First-principles data

When trigonal In6P3SbAs2 (P31m, trigonal) is calculated with PBEsol (remark: doubtful: the k-mesh, or the interpolation on it, may be too coarse), the elastic Debye temperature θ_D is 234.6 K.
We ran WC on Ge substituting for P in In2PAs (P3m1) (11.1% Ge) and found that its calculated E_gap (HOMO-LUMO) is 0.000 eV.
We ran rev-vdW-DF2 on a (100)-oriented film of TaW (thickness ≈ 11 Å, Al substituted for the outermost W) and found that its calculated electronic band gap is 0.00 eV.
We ran r²SCAN on a two-dimensional crystal of W2MoReSe4S4 and found that its net magnetization is 0.08 μB per atom.
When a neutral C vacancy (V_C) in orthorhombic Hf4CN3 (Cmmm, orthorhombic) (32-atom cell, μ_i = μ_i(pure element)) is calculated with PET-MAD-S 1.6 (machine-learned potential), the energy of formation is 2.30 eV.
We ran PBEsol on Nb4CN3 (P-3m1) and found that its average DOS within approximately ±0.4 eV of the Fermi level is 0.296 states/eV per atom.
We ran PBEsol on a (11-20)-oriented surface of rhombohedral Al5P2As3 (R3m, rhombohedral) (5.9 Å thick layer) and found that its E_vac − E_VBM is 5.44 eV.
When a (1 1 1)-oriented surface of cubic carbon (Fd-3m, cubic) (slab thickness 10.3 Å, H-passivated) is calculated with HSE06@PBE, the electron affinity (EA) is 0.69 eV.
We ran PBEsol on a neutral Cl vacancy (V_Cl) in hexagonal cesium nickel trichloride (P63/mmc, hexagonal) (30 atoms/cell) and found that its mean outward relaxation of the nearest neighbours around the defect is 0.115 Å and its max. displacement of host atoms is 0.157 Å.
We ran WC on a (11-20)-oriented surface of trigonal InAlPAs (P3m1, trigonal) (6.1 Å thick layer) (remark: doubtful: it includes the strain energy of another functional's geometry) and found that its γ_surf is 0.70 J m-2.
We ran rigid-ion Morse (force field) on a (1 0 0)-oriented surface of tetragonal SnGeO4 (P-421m, tetragonal) (7.0 Å thick layer) and found that its γ_surf is 2.04 J m-2.
We ran SevenNet-l3i5 (machine-learned potential) on hexagonal CoCu (P-6m2, hexagonal) and found that its V/N is 11.4 Å^3/atom.
When Sn2S3Se (Cm) is calculated with LDA, the calculated electronic band gap is 0.76 eV.
When orthorhombic Al5InGa2N6As2 (Imm2, orthorhombic) is calculated with r²SCAN+rVV10 (remark: doubtful: the k-mesh, or the interpolation on it, may be too coarse), the average DOS within approximately ±0.4 eV of the Fermi level is 0.069 states/eV per atom.
When a neutral Ca vacancy (V_Ca) in cubic calcium difluoride (Fm-3m, cubic) (24 atoms/cell) is calculated with LDA, the total magnetic moment per cell is 2 μB and the highest spin moment of any atom is 0.194 μB.
We ran PBE on a (11-20) film of AuAg (about 9 Å thick ({110} on the underlying cubic axes), with Pd for the outermost Ag) and found that its average DOS within approximately ±0.2 eV of the Fermi level is 0.344 states/eV per atom.
When monoclinic In2Ga3As5 (C2, monoclinic) is calculated with PET-MAD-S 1.6 (machine-learned potential), the Voigt–Reuss–Hill shear modulus is 34.07 GPa, the Young's modulus (Voigt–Reuss–Hill average) is 85.68 GPa, the ν_H is 0.258, the Vickers hardness (empirical model) is 5.144 GPa, the longitudinal sound velocity v_l (polycrystalline) is 4.390 km/s and the polycrystalline shear wave velocity is 2.509 km/s.
We ran PBE on PdNiZn2 (Pmmm) and found that its average DOS within approximately ±0.2 eV of the Fermi level is 0.284 states/eV per atom, its Fermi velocity averaged over the Fermi surface is 7.873 10⁵ m/s, its Voigt–Reuss–Hill shear modulus is 58.05 GPa, its Young's modulus (Voigt–Reuss–Hill average) is 153.5 GPa, its ν_H is 0.322 and its longitudinal sound velocity v_l (polycrystalline) is 4.890 km/s.
When MnSbS2Br (C2/m) is measured, the volume is 23.38 Å³/atom (diffraction). When monoclinic MnSbS2Br (C2/m, monoclinic) is calculated with PBEsol, the V/N is 22.0 Å^3/atom.
We ran MACE-MPA-0 (machine-learned potential) on monoclinic Ta2WMoP4 (Cm, monoclinic) and found that its formation energy is -0.68 eV/atom.
We ran r²SCAN on Au substituting for Pd in IrPdGe (P4/nmm) (1 in 8) (remark: doubtful: it includes the strain energy of another functional's geometry) and found that its substitution energy is 0.38 eV.
When a (11-20)-oriented film of niobium mononitride (thickness ≈ 9 Å, Zr substituted for the outermost Nb) is calculated with LDA, the average DOS within approximately ±0.2 eV of the Fermi level is 0.550 states/eV per atom.
In the lab, TiO2 (rutile, P42/mnm) shows a density of 4.26 g/cm³ (specific gravity). When TiO2 (P6222) is calculated with PBE, the unit cell dimension a is 5.756 Å, the cell length c is 6.324 Å, the crystal density is 2.192 g/cc, the mean nearest-neighbour (NN) spacing is 1.822 Å and the average distance from Ti to its 4 nearest neighbors is 1.822 Å.
We ran PBE on a neutral interstitial O atom (O_i) in 9R-zinc(II) sulfide (24 atoms/cell) and found that its max. displacement of host atoms is 0.445 Å.
We ran revTPSS on Sc2TiSiO7 (Cm) (remark: doubtful) and found that its harmonic mean of the directional hole effective masses is 4.629 m0.
When Ti substituting for Ga in Cu2ScGaO4 (P-3m1) (1 in 4) is calculated with PBEsol (remark: doubtful: it includes the strain energy of another functional's geometry), the substitution energy is -2.12 eV.
When a sheet of GeBiSbTe4 (R3m) (2 layers) is calculated with r²SCAN (remark: doubtful), the electron affinity (EA) is 4.23 eV.
In experiments on In0.5Al0.5P (zincblende random alloy, F-43m), the smallest direct gap is 2.6 eV (film, low-temperature optical absorption). We ran HSE06 on rhombohedral InAlP2 (R3m, rhombohedral) and found that its calculated electronic band gap is 1.94 eV.
In experiments on SiO2 (phase not stated), the electron affinity is 0.9 eV. We ran PBE0@PBE on the (110) surface of β-cristobalite SiO2 (I-42d) (10.6 Å film) and found that its electron affinity (EA) is 3.44 eV.
When monoclinic Sn2GeSi7C2 (Cm, monoclinic) is calculated with r²SCAN, the average DOS within approximately ±0.4 eV of the Fermi level is 0.150 states/eV per atom.
When a (1 1 0)-oriented surface of cubic niobium(II) oxide (Pm-3m, cubic) (4.0 Å thick layer) is calculated with PBE (remark: doubtful: it includes the strain energy of another functional's geometry), the γ_surf is 2.62 J m-2.
Experiment gives CaTe (Fm-3m) a volume of 31.93 Å³/atom (diffraction). We ran PET-MAD-S 1.6 (machine-learned potential) on rock-salt calcium monotelluride and found that its V/N is 32.5 Å^3/atom.